{"formula": "Rb2Cs2OBr2", "sg": "I4/mmm", "xc": "LC-ωPBE", "computed min. direct gap [eV]": 6.528}
{"formula": "kesterite Cu2ZnSnSe4", "sg": "I-4", "case": "+1% biaxial strain in the (100) plane, other dimensions held", "xc": "HSE06", "computed min. direct gap [eV]": 0.867, "strain energy Es [meV per atom]": 1.630, "mean in-plane stress σ∥ (positive = tensile) [GPa]": 1.255, "measured": "unstrained Cu2ZnSnSe4 (I-4): band gap = 1.05 eV (single crystal, electrolyte electroreflectance)"}
{"formula": "RbLi2AsBr6", "sg": "R-3", "case": "same cell size and shape as RbLi2SbBr6", "xc": "r2SCAN", "computed min. direct gap [eV]": 3.446}
{"formula": "TiS3", "sg": "Cmcm", "case": "+1.5% biaxial strain parallel to (010)", "xc": "HSE06+D3(BJ)", "computed min. direct gap [eV]": 0.997, "strain energy Es [meV per atom]": 3.658, "mean in-plane stress σ∥ (positive = tensile) [GPa]": 2.576, "measured": "unstrained TiS3 (P21/m): band gap = 1.3 eV"}
{"formula": "Cu3AsS4", "sg": "P-43m", "xc": "HSE06", "remark": "doubtful", "computed min. direct gap [eV]": 0.867, "measured": "Cu3AsS4 (Pmn21): smallest direct gap = 1.44 eV (optical and photocurrent spectra)"}
{"formula": "ordered Cs0.5K0.5AgO2", "sg": "C2", "case": "-2% biaxial strain parallel to (001)", "xc": "SCAN+rVV10", "computed min. direct gap [eV]": 1.761}
{"formula": "KRbAg2O4", "sg": "Amm2", "case": "at 10 GPa", "xc": "HSE06", "computed min. direct gap [eV]": 2.646}
{"formula": "BeZn4SeTe4", "sg": "Imm2", "case": "+1.5% equibiaxial strain in (100), other strain components zero", "xc": "HSEsol", "computed min. direct gap [eV]": 2.109}
{"formula": "K2ZnCl4", "sg": "I4/mmm", "case": "same cell size and shape as Rb2ZnCl4", "xc": "r2SCAN", "computed min. direct gap [eV]": 4.148}
{"formula": "tetragonal PbTiO3", "case": "+4.5% biaxial strain parallel to (110)", "xc": "SCAN+rVV10", "computed min. direct gap [eV]": 2.704}
{"formula": "In3AlP3As", "sg": "Cm", "xc": "HSE06", "computed min. direct gap [eV]": 1.535}
{"formula": "Zn3SSeTe", "sg": "Cm", "case": "+3.38% shear strain between [001] and [010]", "xc": "HSE06", "computed min. direct gap [eV]": 2.106}
{"formula": "Ag2HgGeSSe3", "sg": "Cm", "case": "+1% biaxial strain parallel to (001)", "xc": "HSE12s", "computed min. direct gap [eV]": 0.828}
{"formula": "Na2ZnGeSeS3", "sg": "Cm", "xc": "HSE06", "computed min. direct gap [eV]": 2.397}
{"formula": "La2SeF2Cl2", "sg": "R-3m", "case": "uniaxial ε_[1-100] = +2.4%, ε⊥ = 0", "xc": "DD-r2SCANH+SOC", "computed min. direct gap [eV]": 4.617}
{"formula": "Sc2S2Te", "sg": "R3m", "xc": "r2SCAN+rVV10", "computed min. direct gap [eV]": 1.008}